Computed values

[PBE] Mg2CdZn2O5 in Cm, neutral O vacancy (next to 4 Mg), 30-atom cell (remark: doubtful): total spin moment per cell = 0.141 μ_B, largest local spin magnetic moment μ_spin = 0.007 μ_B
[r²SCAN] NaAlSi in P4/nmm, Ga substituting for Al, 1 in 8: DOS within ~0.4 eV of EF = 0.124 states/eV per atom
[PBEsol] Si₃CGe₂ in Imm2, no. 44, Ga-on-Si substitution (GaSi) (next to 2 C), 6.67% Ga-doped, at a (001) biaxial strain of +1.6% (ordered structure's axes): lattice parameter along the a axis = 3.657 Å, unit-cell edge length b = 11.12 Å, unit-cell parameter c = 5.148 Å, mean dopant-site bond length (CN = 2) = 2.275 Å, change in average atomic volume = 1.054 %
[PBE] PbCaH₄ (lead calcium hydride) in Pmn2₁, no. 31 (remark: doubtful: it includes the strain energy of another functional's geometry): enthalpy of formation = -0.02 eV per atom
[PW91] epsilon-In₂S₃, Hg-on-In substitution (HgIn), 1 out of 12 (remark: doubtful): total spin moment per cell = 0.000 μ_B, largest local spin magnetic moment μ_spin = 0.000 μ_B
[PBE+D3] Cd3Zn2Se4Te in Cm: hole effective mass (harmonic mean over directions) = 0.175 mₑ
[rigid-ion Morse (force field)] ScAlO₃ (scandium aluminum oxide) in C2/m, no. 12, (1 0 0) surface plane, 6.2 Å thin film: surface formation energy = 0.99 J/m^2
[PBEsol+D3(BJ)] cubic CdF₂ (remark: doubtful: it includes the strain energy of another functional's geometry): enthalpy of formation = -2.12 eV per atom; vs observed: formation enthalpy = -700.4 kJ/mol (C1 (fluorite), 298.15 K)
[PBEsol] Na₃TaS₄ (sodium tantalum sulfide) in P4̄3m, no. 215, neutral vacancy on the Ta sublattice (VTa), 32-site supercell, all Δμ = 0 relative to the elemental phases: defect formation enthalpy ΔHf = 9.36 eV
[PBE0@PBE] InBPSb(112̄0) surface in P3m1, no. 156, 7.8 Å thin film: ionization energy = 5.34 eV
[PET-OMat-S (machine-learned potential)] NiSnAs2 in R3m: volume = 23.4 Å³/atom
[PBEsol] In2GaAlAs3P in Cm, (010) surface, 4.1 Å film: surface formation energy = 0.55 J/m^2
[PET-OMat-S (machine-learned potential)] GeBi₄Te₇ in P3̄m1, no. 164, neutral vacancy on the Te sublattice (VTe) (site 2 of 4), 36-site supercell, all Δμ = 0 relative to the elemental phases (remark: doubtful: it includes the strain energy of another functional's geometry): defect formation enthalpy ΔHf = 1.77 eV
[r2SCAN+rVV10] intermetallic Ta₃Nb in Fm3̄m, no. 225 (remark: doubtful: it includes the strain energy of another functional's geometry): mixing enthalpy (reference states: Ta and Nb, both in space group Im3̄m) = 2.690 meV atom⁻¹
[PET-MAD-S 1.6 (machine-learned potential)] Si₃As₃N in P6₃/m, no. 176: enthalpy of formation = -0.06 eV per atom
[LDA] Ga₂AsBi in R3m, no. 160: lattice parameter along the a axis = 4.189 Å, unit-cell parameter c = 20.70 Å
[PBEsol] PdPtGeSi(0 1 0) surface in P2₁/m, no. 11, 3.6 Å thin film: surface formation energy = 1.21 J/m^2
[PBE] permingeatite (Cu₃SbSe₄): theoretical bandgap = 0.00 eV; vs observed: band gap = 0.3 eV (polycrystal, Goldsmid-Sharp thermal gap from the measured Seebeck maximum)
[PBE] K₄PtNiH₄ (potassium platinum nickel hydride) in P4/mmm, no. 123, (1 1 0) surface plane, 11.4 Å thin film (remark: doubtful: it includes the strain energy of another functional's geometry): surface formation energy = 0.19 J/m^2
[LDA] SnGeO₂ in P4/nmm, no. 129, neutral vacancy on the Sn sublattice (VSn), periodic cell with 32 atoms: theoretical max. energy gap near EF = 0.858 eV, theoretical energy gap between occupied and unoccupied states = 0.000 eV
[PBEsol] hcp Ru, neutral H interstitial (Hᵢ), 36-site supercell, all Δμ = 0 relative to the elemental phases: defect formation enthalpy ΔHf = 0.15 eV
[PBEsol] TiSc₂SiO₇ in Cm, no. 8: volume = 12.2 Å³/atom
[PW91] intermetallic Ga₂Cu, (110) film, ca. 10 Å thick, outermost gallium exchanged for platinum: DOS within ~0.2 eV of EF = 0.469 states/eV per atom
[LDA] RuPdSi₄ (ruthenium palladium silicide) in R3̄m, no. 166: DOS within ~0.4 eV of EF = 0.365 states/eV per atom